DFT results

Co4InNi (space group P-6m2) / DFT (PBEsol) / V/N 12.2 Å³ per atom
Zn2CuGaSe4 (space group Fmm2) / MACE-MPA-0 (machine-learned potential) / V/N 23.2 Å³ per atom
CaZn (space group Pm-3m, #221) / r2SCAN meta-GGA / V/N 24.4 Å³ per atom
coesite (silicon(IV) oxide), -2.4% uniaxial strain along [001] / r2SCAN meta-GGA / V/N 11.3 Å³ per atom [experimental value: unstrained SiO2 (C2/c): volume 12.71 Å³/atom (diffraction)]
CoNiAl2 (space group P4/mmm, #123) / EAM (force field) / V/N 13.2 Å³ per atom
Ag2HgSiSe2Te2 (space group Pm, #6), -3.6% uniaxial strain along [001] / DFT (PBEsol) / V/N 27.3 Å³ per atom
lutetium disilicate (Lu2Si2O7) (space group Fd-3m, #227) / MACE-MPA-0 (machine-learned potential) / V/N 9.9 Å³ per atom [experimental value: Lu2Si2O7 (C2/m): volume 12.51 Å³/atom (293 K, diffraction)]
CdAu4As2 (space group R-3m, #166) / PET-OMAD-S (machine-learned potential) / V/N 18.2 Å³ per atom
HfTaWN3 (space group P3m1, #156) / DFT (PBEsol) / V/N 10.6 Å³ per atom
PtV2Te6 (space group C2/m, #12) / DFT-LDA / V/N 23.5 Å³ per atom
AuAg6 (space group R-3m), at 10 GPa / EAM (force field) / V/N 16.0 Å³ per atom
Mg5Ag6Cd (space group Immm, #71) / r2SCAN meta-GGA / V/N 18.1 Å³ per atom
V7Rh (space group Im-3m, #229) / DFT (PBEsol) / V/N 12.9 Å³ per atom
Na2TlBr3 (space group Immm, #71) / mBEEF / V/N 30.8 Å³ per atom
V5Au7 (space group C2/m, #12) / DFT (PBEsol) / V/N 15.3 Å³ per atom
Hf3ZrO8 (space group P-1) / HSE06 hybrid DFT / V/N 9.8 Å³ per atom
tetraphosphorus nonasulfide (P4S9) (space group P2_1/c, #14), +2% uniaxial strain along [100] / HSE06+D3(BJ) / V/N 23.9 Å³ per atom [experimental value: unstrained P4S9 (P21/c): volume 25.03 Å³/atom (diffraction)]
PdCu4 (space group P4_2/m, #84), +1.2% biaxial strain in the (001) plane / MEAM (force field) / V/N 12.1 Å³ per atom [experimental value: unstrained PdCu4 (P42/m): volume 12.44 Å³/atom (diffraction)]
K2BrI (space group P4/mmm, #123) / PBEsol+D3 / V/N 37.9 Å³ per atom
germanium carbide (GeC) (space group P3m1, #156) / DFT (PBEsol) / V/N 12.4 Å³ per atom
Ta2Se3 (space group P2_1/m, #11), +0.5% uniaxial strain along [100] / r2SCAN meta-GGA / V/N 20.4 Å³ per atom
Ti4AlN3 MAX phase / HSE06 hybrid DFT / V/N 11.1 Å³ per atom [experimental value: volume 11.33 Å³/atom (diffraction)]
MgSiB4 (space group Cmmm) / DFT (PBEsol) / V/N 8.9 Å³ per atom
CuGe2As3 (space group Cc), at 1 GPa / r2SCAN meta-GGA / V/N 21.7 Å³ per atom
Au7Cu2In2 (space group Immm, #71), +3% biaxial strain in the (001) plane / PET-OMAD-S (machine-learned potential) / V/N 17.7 Å³ per atom
ScAl6GaN8 (space group P3m1) / HSE06 hybrid DFT / V/N 11.0 Å³ per atom
HgAl2Po4 (space group I-4, #82), +3% biaxial strain in the (001) plane / PET-MAD-S 1.6+D3(BJ) (machine-learned potential) / V/N 35.5 Å³ per atom
barium tetragermanate (BaGe4O9) (space group P321, #150) / DFT (PBEsol) / V/N 13.2 Å³ per atom [experimental value: BaGe4O9 (P3): volume 13.17 Å³/atom (diffraction)]
Cd4SnSiO8 (space group P2/m, #10), at 1.5 GPa / r2SCAN meta-GGA / V/N 11.8 Å³ per atom
Mg4Zn3O7 (space group R-3m, #166), -3% biaxial strain in the (0001) plane / DFT (PBEsol) / V/N 9.1 Å³ per atom
In2BSbAs2 (space group Imm2, #44), -0.5% uniaxial strain along [100] / PET-MAD-S 1.6 (machine-learned potential) / V/N 24.6 Å³ per atom
cubic germanium(II) telluride / HSEsol / V/N 25.7 Å³ per atom [experimental value: volume 26.81 Å³/atom (diffraction)]